Calculated properties

[PBEsol] Sc2Te3 (space group C2/c, No. 15), (001) in-plane biaxial strain of +2% (remark: doubtful): unit-cell parameter a = 9.927 Å
[PET-OMat-S (machine-learned potential)] Sr2VNbO6 (space group P4/mmm, No. 123), (001) in-plane biaxial strain of -1.5%: strain energy per atom = 6.268 meV atom⁻¹, average of the two in-plane principal stresses (tension taken as positive) = -5.208 GPa
[PBEsol] TaNbN2 (space group Imm2, No. 44): bulk modulus B = 351 GPa
[PW91] HfZr2O6 (space group C2, No. 5), ε_[001] = -1%, uniaxial: theoretical minimum direct energy gap = 4.705 eV
[HSE06@PBE] AlB3As4 (space group P-43m, No. 215): theoretical minimum direct energy gap = 1.576 eV
[rev-vdW-DF2] Ga3AlB2N6 (space group Cm, No. 8): unit-cell parameter a = 12.28 Å, unit cell dimension b = 2.868 Å, c = 7.521 Å, ρ_calc = 4.619 g/cm³, mean nearest-neighbour (NN) spacing = 1.667 Å, conventional unit cell angle β = 111.9 deg
[r²SCAN] Nb2O5 (space group Pbam): average volume per atom = 17.2 Å³ per atom; vs experimental value: Nb2O5 (C2/c): volume = 11.91 Å³/atom (diffraction)
[PBE+D3] kesterite-type Cu2ZnGeSe4, (100) in-plane biaxial strain of -1.5% (remark: doubtful: the gap is so narrow that the bands may be crossed or inverted): theoretical minimum direct energy gap = 0.142 eV; vs experimental value: unstrained Cu2ZnGeSe4 (I-4): band gap = 1.38 eV (powder, diffuse reflectance)
[r²SCAN] Sn2PbSi (space group R3m, No. 160): average volume per atom = 32.7 Å³ per atom
[PBEsol] YSc2GaN4 (space group C2/m): average volume per atom = 11.6 Å³ per atom
[PBEsol] double perovskite Ba2ZnMoO6, -2.25% biaxial strain in (001), no Poisson relaxation: average electron effective mass = 1.40 m0
[PBEsol] YScSi2O7 (space group C2/m, No. 12), C2 configuration, 67% heteroatomic pairs: average electron effective mass = 1.94 m0
[PBEsol] SnGe4Si (space group C2): average volume per atom = 21.5 Å³ per atom
[PBE] cubic NaTaO3 (space group Pm-3m, No. 221): theoretical band gap = 2.32 eV; vs experimental value: NaTaO3 (phase not stated): band gap = 4.0 eV (powder, NiO-loaded photocatalyst)
[PBEsol] 2H-AlP: unit-cell parameter a = 3.861 Å, c = 6.339 Å, ρ_calc = 2.352 g/cm³, mean nearest-neighbour (NN) spacing = 2.366 Å; vs experimental value: AlP (zincblende, F-43m): density = 2.424 g/cm³ (calculated from crystal structure)
[PBEsol] ZrHfGeN (space group R3m, No. 160), ε_[0001] = +3%, uniaxial: average volume per atom = 15.4 Å³ per atom
[PBE] WO3 (space group Pm-3m, No. 221) (remark: without LO-TO splitting): maximum zone-center phonon frequency (no LO-TO splitting) = 550 cm-1
[PBE] Fe3Ge (space group Pm-3m): bulk modulus B = 179 GPa
[PBEsol] perovskite MgCNi3: near-Fermi-level density of states (DOS, window half-width ≈ 0.2 eV) = 0.860 states/eV per atom
[GW (G0W0@PBE)] Al3PAsSb (space group Cm, No. 8), (001) in-plane biaxial strain of +4.5%: theoretical minimum direct energy gap = 1.689 eV
[PET-MAD-S 1.6 (machine-learned potential)] Cd3ZnSeTe3 (space group R3m, No. 160): lowest ω_opt(Γ) (< 0 if imaginary) = 19.48 cm-1
[MACE-MPA-0 (machine-learned potential)] ScTiSO6 (space group P312, No. 149): bulk modulus B = 164 GPa
[MEAM (force field)] Mn2Fe2CoNi3 (space group P4mm, No. 99): second-order elastic constant C44 = 76.03 GPa, Poisson's ratio (Voigt–Reuss–Hill average) = 0.338, isotropic aggregate VP = 5.628 km s⁻¹, S-wave velocity of the polycrystalline material = 2.782 km s⁻¹, Debye temperature (elastic) = 411.4 K
[PBEsol] RbC8 (space group P6/mmm), +2% biaxial strain in the (0001) plane (remark: doubtful): strain energy per atom = 19.87 meV atom⁻¹